## Al₂B₄N₃As₃ (Amm2), in the Al₂B₄N₃P₃ lattice
DFT (LDA) results
theoretical minimum direct band gap: 0.918 eV

## layered hexagonal aluminium nitride, starting from the P63/mmc structure
GW (G₀W₀@PBE) results
theoretical minimum direct band gap: 4.747 eV
experiment: AlN (F-43m): smallest direct gap 5.93 eV (film, spectroscopic ellipsometry)

## ordered In₀.₂₅Ga₀.₇₅Se (P3m1)
DFT-HSE06 results
theoretical minimum direct band gap: 1.440 eV

## Si15C (Amm2), on the lattice of Ge15C
DFT-PBEsol results
remark: doubtful: the gap is so narrow that the bands may be crossed or inverted
theoretical minimum direct band gap: 0.241 eV

## carbon dioxide (Fd3̄m)
DFT-HSE06 results
theoretical minimum direct band gap: 6.015 eV

## orthorhombic CsPbBr3 (Pnma), +2% uniaxial strain along [100], other dimensions held
HSEsol results
theoretical minimum direct band gap: 3.787 eV

## Ga₃Se₂S, ultrathin sheet
DFT-PBE results
theoretical minimum direct band gap: 2.060 eV

## zinc pyroarsenate (C2/m)
DFT-r2SCAN results
theoretical minimum direct band gap: 2.616 eV

## calomel (dimercury dichloride), biaxially strained by +2% in the (100) plane, cell otherwise fixed
rev-vdW-DF2 results
theoretical minimum direct band gap: 2.673 eV

## Cd4S2SeTe (P3m1)
DFT-HSE06 results
theoretical minimum direct band gap: 0.528 eV

## wurtzite cadmium(II) telluride, +1% (0001) biaxial strain
PBE0@PBE results
theoretical minimum direct band gap: 2.172 eV
experiment: CdTe (P63mc): band gap 1.47 eV (film, UV-Vis absorption)

## LiAuCl₂ (R3̄m), under 9 GPa
HSE06+SOC results
theoretical minimum direct band gap: 2.992 eV

## K₂CdF₂Cl₂ (I4/mmm)
vdW-DF2 results
theoretical minimum direct band gap: 3.872 eV

## TiZr₂O₆ (Immm)
WC results
theoretical minimum direct band gap: 1.907 eV

## alpha-PbO2-type stannic oxide, under 6 GPa
PW91 results
theoretical minimum direct band gap: 1.480 eV
experiment: SnO2 (Pbcn): band gap 3.74 eV (film, optical transmission)

## pyrochlore ytterbium dititanate
HSEsol results
remark: 4f levels left out
theoretical minimum direct band gap: 4.172 eV

## Pb2HfSnO6 (P4/mmm), at 10 GPa
DFT-HSE06 results
theoretical minimum direct band gap: 3.645 eV

## ordered In₀.₂₅Ga₀.₇₅N (P3m1), -0.5% (0001) biaxial strain
DFT-PBEsol results
theoretical minimum direct band gap: 0.666 eV
experiment: In0.25Ga0.75N (alloy, P63mc): band gap 2.55 eV (film, 105 nm, 295 K, optical transmission)

## P-copper tungsten sulfide, +1.5% (001) biaxial strain
PBE0 results
theoretical minimum direct band gap: 3.307 eV

## Pb2YTaF12 (C222)
DFT-PBEsol results
theoretical minimum direct band gap: 4.362 eV

## GaAlO₃ (R3)
HSE06@PBE results
theoretical minimum direct band gap: 5.846 eV
experiment: GaAlO3 (alloy, R-3c): band gap 6.45 eV (film, XPS energy-loss onset)

## Ba₂TiSnO₆ (P4mm), in the Pb₂TiSnO₆ lattice
HSEsol results
theoretical minimum direct band gap: 3.522 eV

## B1 indium(III) nitride, +1.5% (001) biaxial strain
LAK results
theoretical minimum direct band gap: 1.069 eV
experiment: unstrained InN (wurtzite, P63mc): band gap 0.7 eV (298 K, approximate)

## lanthanum yttriate (P3m1), under 2.5 GPa
DFT-HSE06 results
theoretical minimum direct band gap: 5.922 eV